CaIn2B2O7 (R32, no. 155) (at 2 GPa) was studied in r2SCAN, where its a-axis length equals 4.986 Å, its unit-cell edge length c equals 25.95 Å, its mass per unit volume equals 3.595 g/cm3, its mean NN distance equals 1.592 Å and its mean distance between the indium site and the 4 closest atoms equals 2.037 Å. Within r2SCAN, MgScCu2 (Fm-3m, no. 225) (-1% (111) biaxial strain) is found to have an a-axis length of 6.318 Å, a mass per unit volume of 5.171 g/cm3, a mean NN distance of 2.725 Å, a minimum first-shell distance around Cu of 2.723 Å, a maximum first-shell Cu–neighbour separation r_max of 2.775 Å and an ε⊥ (normal to the (111) plane) of 0.617 %. Sr2CdSb2 (Cmc21, no. 36) (uniaxially strained by -1% along [001]) was studied in HSE06, where its a-axis length equals 4.778 Å, its cell length b equals 17.99 Å, its unit-cell edge length c equals 7.887 Å, its mass per unit volume equals 5.204 g/cm3, its mean NN distance equals 3.066 Å and its minimum first-shell distance around Sb equals 2.874 Å. H6O2ICl (R3m, no. 160) was studied in HSE06+D3, where its a-axis length equals 4.955 Å, its mass per unit volume equals 2.301 g/cm3, its mean NN distance equals 1.232 Å, its minimum first-shell distance around I equals 2.265 Å and its maximum first-shell I–neighbour separation r_max equals 2.265 Å. SrMg2N2 (P-3m1, no. 164) (uniaxially strained by -0.75% along [1-100]) was studied in r2SCAN, where its a-axis length equals 3.592 Å, its unit-cell edge length c equals 6.358 Å, its mass per unit volume equals 3.822 g/cm3, its mean NN distance equals 2.264 Å, its minimum first-shell distance around N equals 2.148 Å and its maximum first-shell N–neighbour separation r_max equals 2.220 Å. In the lab, unstrained SrMg2N2 (P-3m1) shows a = 3.622, c = 6.359 Å. GaScIn2N4 (Cm, no. 8) was studied in HSE06, where its a-axis length equals 10.52 Å, its cell length b equals 3.195 Å, its unit-cell edge length c equals 5.526 Å, its mass per unit volume equals 7.263 g/cm3, its mean NN distance equals 2.198 Å and its ∠(a, c) of the conventional cell equals 99.83 degrees. Within r2SCAN, MnCoNi3 (Cm, no. 8) is found to have an a-axis length of 4.397 Å, a cell length b of 2.541 Å, a unit-cell edge length c of 10.19 Å, a mass per unit volume of 8.549 g/cm3, a mean NN distance of 2.481 Å and an average distance from Mn to its 12 nearest neighbors of 2.526 Å. Within HSE06, In4AlGaP4Sb2 (P1) is found to have an a-axis length of 7.295 Å, a cell length b of 7.296 Å, a unit-cell edge length c of 7.298 Å, a mass per unit volume of 4.824 g/cm3, a mean NN distance of 2.493 Å and a minimum first-shell distance around In of 2.563 Å. Within HSE06, elpasolite Rb2KGaF6 (Fm-3m) is found to have an a-axis length of 8.885 Å, a mass per unit volume of 3.729 g/cm3 and a mean NN distance of 2.219 Å. As measured, it has a = 8.807 Å (cubic Fm-3m). Within r2SCAN, SnGe3C2 (Cm, no. 8) (at 4 GPa) is found to have an a-axis length of 11.84 Å, a cell length b of 3.288 Å, a unit-cell edge length c of 5.328 Å, a mass per unit volume of 6.290 g/cm3, a mean NN distance of 1.888 Å and a minimum first-shell distance around Ge of 2.001 Å. Within r2SCAN, SiO2 (Ibam) is found to have an a-axis length of 4.849 Å, a cell length b of 10.77 Å, a unit-cell edge length c of 8.929 Å, a mass per unit volume of 2.568 g/cm3, a mean NN distance of 1.609 Å and a minimum first-shell distance around Si of 1.607 Å. In experiments on SiO2 (hexagonal), the density is 2650 kg/m³ (298 K). Within r2SCAN, PtSi4C4Sn (P3m1, no. 156) is found to have an a-axis length of 3.185 Å, a unit-cell edge length c of 14.50 Å, a mass per unit volume of 6.181 g/cm3, a mean NN distance of 1.932 Å, a minimum first-shell distance around C of 1.836 Å and a maximum first-shell C–neighbour separation r_max of 1.946 Å. Within HSE06, In2S3 (I41md, no. 109) is found to have an a-axis length of 7.315 Å, a unit-cell edge length c of 11.66 Å, a mass per unit volume of 3.467 g/cm3, a mean NN distance of 2.432 Å and an average distance from In to its 4 nearest neighbors of 2.487 Å. Measurements on In2S3 (I41/amd) find a density of 4.63 g/cm³. ZrAl3-type Pd3In (I4/mmm) (+1% uniaxial strain along [001]) was studied in r2SCAN, where its a-axis length equals 4.069 Å, its unit-cell edge length c equals 15.46 Å, its mass per unit volume equals 11.27 g/cm3, its mean NN distance equals 2.799 Å, its minimum first-shell distance around In equals 2.805 Å and its maximum first-shell In–neighbour separation r_max equals 2.877 Å. Within HSE06+D3, YHBrI (P63mc, no. 186) (uniaxially strained by +1% along [0001]) is found to have an a-axis length of 3.897 Å, a unit-cell edge length c of 15.24 Å, a mass per unit volume of 4.915 g/cm3, a mean NN distance of 2.625 Å, a minimum first-shell distance around Y of 2.250 Å and a maximum first-shell Y–neighbour separation r_max of 2.250 Å. MgPt2In (I4/mmm, no. 139) was studied in r2SCAN, where its a-axis length equals 4.183 Å, its unit-cell edge length c equals 7.537 Å, its mass per unit volume equals 13.33 g/cm3 and its mean NN distance equals 2.815 Å. Within r2SCAN, VPtGe (P21/m, no. 11) is found to have an a-axis length of 4.002 Å, a cell length b of 3.421 Å, a unit-cell edge length c of 6.445 Å, a mass per unit volume of 12.18 g/cm3, a mean NN distance of 2.547 Å and a ∠(a, c) of the conventional cell of 100.0 degrees. Ag2HgGeSe2Te2 (Fmm2, no. 42) was studied in r2SCAN, where its a-axis length equals 8.640 Å, its cell length b equals 8.863 Å, its unit-cell edge length c equals 12.30 Å, its mass per unit volume equals 6.361 g/cm3, its mean NN distance equals 2.562 Å and its minimum first-shell distance around Se equals 2.402 Å. CoPt3 (Pm-3m) was studied in r2SCAN, where its a-axis length equals 3.870 Å, its mass per unit volume equals 18.45 g/cm3, its mean NN distance equals 2.737 Å and its average distance from Pt to its 12 nearest neighbors equals 2.737 Å. Experiment gives it a = 3.831 Å (Cu3Au (L1_2) type, ordered at 700 C). Within r2SCAN, Y2Zn6In (P-3m1, no. 164) is found to have an a-axis length of 5.759 Å, a unit-cell edge length c of 5.837 Å, a mass per unit volume of 6.784 g/cm3 and a mean NN distance of 2.690 Å. BeZnS2 (P3m1, no. 156) (uniaxially strained by -1% along [1-100]) was studied in r2SCAN, where its a-axis length equals 3.596 Å, its unit-cell edge length c equals 6.001 Å, its mass per unit volume equals 3.400 g/cm3, its mean NN distance equals 2.163 Å, its minimum first-shell distance around S equals 2.099 Å and its maximum first-shell S–neighbour separation r_max equals 2.313 Å. TaPt2SSe5 (P3m1, no. 156) (at 2 GPa) was studied in r2SCAN+D3(BJ), where its a-axis length equals 3.603 Å, its unit-cell edge length c equals 16.29 Å, its mass per unit volume equals 9.051 g/cm3, its mean NN distance equals 2.505 Å, its minimum first-shell distance around S equals 2.403 Å and its maximum first-shell S–neighbour separation r_max equals 2.403 Å. Y3Rh2Ag (P4/mmm, no. 123) was studied in PBEsol, where its a-axis length equals 3.412 Å, its unit-cell edge length c equals 10.61 Å, its mass per unit volume equals 7.802 g/cm3, its mean NN distance equals 2.956 Å, its minimum first-shell distance around Y equals 2.919 Å and its maximum first-shell Y–neighbour separation r_max equals 3.412 Å. LiIrTe2 (P-3m1, no. 164) was studied in r2SCAN, where its a-axis length equals 4.105 Å, its unit-cell edge length c equals 6.036 Å, its mass per unit volume equals 8.563 g/cm3, its mean NN distance equals 2.757 Å, its minimum first-shell distance around Li equals 2.934 Å and its maximum first-shell Li–neighbour separation r_max equals 3.018 Å.